Computed values

Task: estimate the DFT (PBEsol) result for CoMnV₆ (Cmmm, no. 65) (under 10 GPa).
Answer: density of electronic states g(E) within roughly 0.4 eV on either side of the Fermi level 0.806 states/eV per atom

Task: estimate the PET-OMat-S (machine-learned potential) result for Co₂NbZr₂ (Immm, no. 71).
Answer: min. optical phonon freq. at Γ (imag. as negative) 98.19 cm-1

Task: estimate the HISS result for Co₃V (P6₃/mmc, no. 194) (biaxially strained by -2% in the (101̄0) plane).
Answer: density of electronic states g(E) within roughly 0.4 eV on either side of the Fermi level 0.273 states/eV per atom

Task: estimate the DFT (PBEsol) result for Pd₂CeMgP₂ (P3̄m1, no. 164).
Answer: mean atomic volume 17.0 A^3/atom

Q: What does AM05+U give for CuBiO₂ (R3̄m, no. 166)?
A: The harmonic mean of the directional hole effective masses is 1.471 m₀.

Task: estimate the r2SCAN+D3(BJ) result for PtSrI₆ (R3̄m, no. 166) (remark: doubtful).
Answer: electron band mass 0.16 m₀

Task: estimate the r2SCAN meta-GGA result for La₆GeAs₂ (Amm2, no. 38).
Answer: E_form -0.99 eV/atom

Task: estimate the HSE06 hybrid DFT result for Sn₄H₈N₂S₂ (C2/c, no. 15).
Answer: theoretical lowest direct band-gap energy E_dir 2.832 eV

Q: What does PET-OMAD-S+D3(BJ) (machine-learned potential) give for C₁₂H₁₄Ru (P2₁2₁2₁, no. 19) (under 3 GPa)?
A: The min. optical phonon freq. at Γ (imag. as negative) is 51.56 cm-1.

Task: estimate the DFT (PBEsol) result for Cd₂ZrSb (I4̄m2, no. 119).
Answer: elastic-constant Debye temperature TD 269.4 K

Task: estimate the HSE06 hybrid DFT result for In₂Rh₈TiHf₅ (P2/m, no. 10) (biaxially strained by +2.4% in the (100) plane).
Answer: density of electronic states g(E) within roughly 0.4 eV on either side of the Fermi level 0.457 states/eV per atom

Task: estimate the rVV10 result for C10H2F4O2S (P-1) (remark: without LO-TO splitting).
Answer: highest Γ-point phonon frequency 3192 cm-1

Q: What does DFT (PBEsol) give for CoMo₄Ti (C2/m, no. 12)?
A: The density of electronic states g(E) within roughly 0.2 eV on either side of the Fermi level is 0.957 states/eV per atom, the near-EF spin polarization is 5.28 % and the maximum local spin moment is 1.239 Bohr magnetons.

Q: What does HSE06 hybrid DFT give for Bi₃Ga₃Au₄ (P3m1, no. 156) (biaxially strained by +1% in the (0001) plane)?
A: The mean atomic volume is 23.7 A^3/atom.

Q: What does WC give for ZnHg₂MgSe₄ (R3m, no. 160)?
A: The mean atomic volume is 26.4 A^3/atom.

Task: estimate the DFT-LDA result for Mn₄Sc₂SiGeC₂ (Amm2, no. 38).
Answer: net magnetization 0.56 μ_B/atom

Task: estimate the GFN1-xTB (tight binding) result for Ga₆NP₄As (P3m1, no. 156) (under 10 GPa).
Answer: mean atomic volume 19.0 A^3/atom

Task: estimate the optB86b-vdW result for PdMn (P4/mmm, no. 123).
Answer: mean atomic volume 14.2 A^3/atom
Experiment gives it a volume of 14.84 Å³/atom (diffraction).

Task: estimate the LDA (VWN) result for SiCl₄ (tetrachlorosilane) (I4̄3m, no. 217) (under 1 GPa).
Answer: theoretical lowest direct band-gap energy E_dir 5.668 eV

Task: estimate the r2SCAN meta-GGA result for Ni₂CuSe₄ (C2/m, no. 12).
Answer: mean atomic volume 17.4 A^3/atom

Q: What does r2SCAN meta-GGA give for PbLa (Pm3̄m, no. 221) (remark: doubtful: the cell is unstable against strain in DFT)?
A: The single-crystal elastic constant C11 is -6.24 GPa, the single-crystal elastic constant C12 is 77.92 GPa and the single-crystal elastic constant C44 is -23.49 GPa.

Task: estimate the AM05 result for Ca4RhAl3 (Pmm2).
Answer: density of electronic states g(E) within roughly 0.2 eV on either side of the Fermi level 0.634 states/eV per atom

Q: What does PBEsol+SOC give for CoMn₂Ge (P4/mmm, no. 123) (biaxially strained by +3% in the (001) plane)?
A: The density of electronic states g(E) within roughly 0.2 eV on either side of the Fermi level is 0.871 states/eV per atom, the maximum local spin moment is 2.257 Bohr magnetons and the largest absolute orbital contribution to an atom's magnetic moment is 0.059 Bohr magnetons.

Task: estimate the r2SCAN meta-GGA result for CsLi2Cl3 (P-4m2).
Answer: single-crystal elastic constant C33 28.20 GPa, single-crystal elastic constant C44 15.78 GPa, isotropic Poisson ratio (VRH) 0.290, longitudinal acoustic velocity (polycrystalline average) 3.705 km/s, polycrystalline shear wave velocity 2.014 km/s and elastic-constant Debye temperature TD 227.8 K